Computed values

Formula & Space group & Case & Functional & Remark & Result & expt. \\
\hline
cubic Ba$_2$TiSiO$_6$ & Fm$\bar{3}$m & - & r2SCAN+D3(BJ) & - & G$_H$ 130.5 GPa; Hill Young's modulus E$_H$ 321.3 GPa; C$_{11}$ 311.4 GPa; C$_{12}$ 143.1 GPa; C$_{44}$ 175.2 GPa & - \\
trigonal HfSnSe$_4$ & P$\bar{3}$m1 & - & PBE+D3(BJ) & - & G$_H$ 22.14 GPa; Hill Young's modulus E$_H$ 54.79 GPa; C$_{11}$ 112.4 GPa; C$_{12}$ 25.78 GPa; C$_{13}$ 11.16 GPa & - \\
orthorhombic Ga$_3$PSb$_2$ & Imm2 & - & PBEsol & - & G$_H$ 36.67 GPa; Hill Young's modulus E$_H$ 91.52 GPa; VRH Poisson's ratio 0.248; empirically estimated Vickers hardness 5.537 GPa; longitudinal wave speed c$_L$ in a polycrystal 4.557 km s⁻¹; polycrystalline transverse sound velocity 2.638 km s⁻¹ & - \\
tetragonal BaHfS$_3$ (barium hafnium sulfide) & I4/mcm & - & PBEsol & - & G$_H$ 37.16 GPa; Hill Young's modulus E$_H$ 96.62 GPa; ΔE (vs. P4mm phase) -30.55 meV per atom; VRH Poisson's ratio 0.300; longitudinal wave speed c$_L$ in a polycrystal 4.766 km s⁻¹ & - \\
cubic Al$_3$Mn & Pm$\bar{3}$m & - & SevenNet-0 (machine-learned potential) & - & G$_H$ 17.61 GPa; Hill Young's modulus E$_H$ 49.42 GPa; C$_{11}$ 93.72 GPa; C$_{12}$ 81.45 GPa; C$_{44}$ 34.43 GPa; VRH Poisson's ratio 0.404 & - \\
InScAl2N4 & P-42m & - & PET-OMat-S (machine-learned potential) & - & G$_H$ 74.09 GPa; Hill Young's modulus E$_H$ 191.7 GPa; C$_{11}$ 214.0 GPa; C$_{12}$ 119.3 GPa; C$_{13}$ 123.0 GPa; C$_{33}$ 234.6 GPa & - \\
ZrO2 & P42/nmc & - & PET-OMat-S (machine-learned potential) & - & G$_H$ 58.31 GPa; Hill Young's modulus E$_H$ 156.9 GPa; C$_{11}$ 348.4 GPa; C$_{12}$ 207.1 GPa; C$_{13}$ 55.65 GPa; C$_{33}$ 256.1 GPa & Young's modulus 200 GPa (TZP ceramic); ZrO2 (monoclinic, P21/c): shear modulus 96.5 GPa \\
ScAl2InO6 & R3 & - & MACE-MPA-0 (machine-learned potential) & - & G$_H$ 96.72 GPa; Hill Young's modulus E$_H$ 243.8 GPa; C$_{11}$ 356.2 GPa; C$_{12}$ 151.8 GPa; C$_{13}$ 85.98 GPa; C$_{33}$ 228.1 GPa & - \\
cubic Al$_3$Ag & Pm$\bar{3}$m & on the lattice of Pt3Ag & MACE-MPA-0 (machine-learned potential) & - & G$_H$ 16.71 GPa; Hill Young's modulus E$_H$ 47.68 GPa; C$_{11}$ 149.3 GPa; C$_{12}$ 87.44 GPa; C$_{44}$ 10.78 GPa; VRH Poisson's ratio 0.426 & - \\
rhombohedral ZrTi$_6$N$_7$ & R$\bar{3}$m & - & PET-OMAD-S (machine-learned potential) & - & G$_H$ 158.4 GPa; Hill Young's modulus E$_H$ 397.1 GPa; C$_{11}$ 467.2 GPa; C$_{12}$ 151.7 GPa; C$_{13}$ 187.8 GPa; C$_{33}$ 426.9 GPa & - \\
AlN & Fm-3m & - & CHGNet 0.3.0 (machine-learned potential) & - & G$_H$ 135.7 GPa; Hill Young's modulus E$_H$ 336.6 GPa; C$_{11}$ 309.5 GPa; C$_{12}$ 168.8 GPa; C$_{44}$ 210.3 GPa; VRH Poisson's ratio 0.240 & AlN (P63mc): shear modulus 130 GPa, Young's modulus 320 GPa (ceramic, 170 W/m/K grade substrate), Poisson's ratio 0.25 (ceramic, hot-pressed) \\
NbTa & Cmmm & - & PET-MAD-S 1.6 (machine-learned potential) & - & G$_H$ 22.64 GPa; Hill Young's modulus E$_H$ 63.81 GPa; VRH Poisson's ratio 0.409; longitudinal wave speed c$_L$ in a polycrystal 3.441 km s⁻¹; polycrystalline transverse sound velocity 1.347 km s⁻¹; θ$_D$ from the mean sound velocity 172.8 K & NbTa (alloy, Im-3m): Debye temperature 260 K (calorimetric, low-temperature specific heat) \\
SrPd2Ga2 & I4/mmm & - & MACE-MPA-0 (machine-learned potential) & - & G$_H$ 21.60 GPa; Hill Young's modulus E$_H$ 57.61 GPa; C$_{11}$ 93.52 GPa; C$_{12}$ 29.16 GPa; C$_{13}$ 48.31 GPa; C$_{33}$ 80.62 GPa & - \\
CuAu-I ordered In$_{0.5}$Ga$_{0.5}$As & - & - & PBE & doubtful & G$_H$ 28.28 GPa; Hill Young's modulus E$_H$ 72.11 GPa; C$_{11}$ 89.93 GPa; C$_{12}$ 30.39 GPa; C$_{13}$ 39.25 GPa; C$_{33}$ 83.32 GPa & - \\
rhombohedral MgCd$_2$CuO$_4$ & R3m & - & CHGNet 0.3.0 (machine-learned potential) & - & G$_H$ 18.86 GPa; Hill Young's modulus E$_H$ 52.98 GPa; C$_{11}$ 125.9 GPa; C$_{12}$ 74.88 GPa; C$_{13}$ 71.30 GPa; C$_{33}$ 150.1 GPa & - \\
rhombohedral Ir$_3$Pb$_2$Se$_2$ & R$\bar{3}$m & - & MACE-MPA-0 (machine-learned potential) & doubtful: it relaxed to a cell whose proportions differ from the given one's by over 8% & G$_H$ 27.56 GPa; Hill Young's modulus E$_H$ 73.45 GPa; C$_{11}$ 141.0 GPa; C$_{12}$ 66.24 GPa; C$_{13}$ 50.06 GPa; C$_{33}$ 79.36 GPa & - \\